DFT results

crystal	space group	method	remark	heat of formation [eV per atom]	observed
Mo2Al	No. 225	DFT-LDA	-	0.9	-
CuSn3O4	No. 99	PBE+D3(BJ)	not the ground state	-1.1	-
Sb2Ga2N3As	No. 8	PET-OMAD-S (machine-learned potential)	-	0.1	-
SnGeO2Se2	No. 65	DFT-LDA	-	-0.8	-
In2GaAlS5O	Cm	PBEsol+D3(BJ)	doubtful: it includes the strain energy of another functional's geometry	-0.9	-
PbAl2SnO6	No. 155	DFT (PBEsol)	-	-2.1	-
MgZnO2	No. 156	DFT (PBE)	-	-2.0	-
In5P2As2Sb	R3m	DFT-LDA	-	-0.2	-
HfSiO4 (hafnium silicate)	No. 14	SevenNet-l3i5 (machine-learned potential)	-	-2.9	HfSiO4 (I41/amd): formation enthalpy = -2050 kJ/mol (powder, 298 K, drop solution calorimetry)
SnCdO2	No. 99	optB88-vdW	-	-1.3	-
NbTaTi2Si4	No. 25	DFT-LDA	doubtful: it includes the strain energy of another functional's geometry	-0.5	-
Mn2Fe5Pt	No. 38	DFT (PBEsol)	-	0.1	-